Simulation summary

1. YAg2 (space group I4/mmm): PBE0 mean atomic volume 22 Å^3/atom
2. CdCl2 (space group R-3m): LAK mean atomic volume 26 Å^3/atom; vs experiment: volume 24.94 Å³/atom (diffraction)
3. Zn3In2S6 (space group P3m1): r2SCAN+D3 mean atomic volume 21 Å^3/atom; vs experiment: volume 22.29 Å³/atom (diffraction)
4. defect stannite HgIn2Te4: SCAN mean atomic volume 35 Å^3/atom; vs experiment: HgIn2Te4 (I-4): volume 33.81 Å³/atom (diffraction)
5. Li2Pt3B (space group P4_332): PBE+D3 mean atomic volume 13 Å^3/atom; vs experiment: volume 12.84 Å³/atom (diffraction)
6. NaLuS2 (sodium lutetium sulfide) (space group R-3m): revPBE mean atomic volume 23 Å^3/atom; vs experiment: volume 21.69 Å³/atom (300 K, diffraction)
7. Na (space group Im-3m): r2SCAN mean atomic volume 38 Å^3/atom; vs experiment: volume 37.71 Å³/atom (5 K, diffraction)
8. BaCuTeF (space group P4/nmm): PBE+D3 mean atomic volume 22 Å^3/atom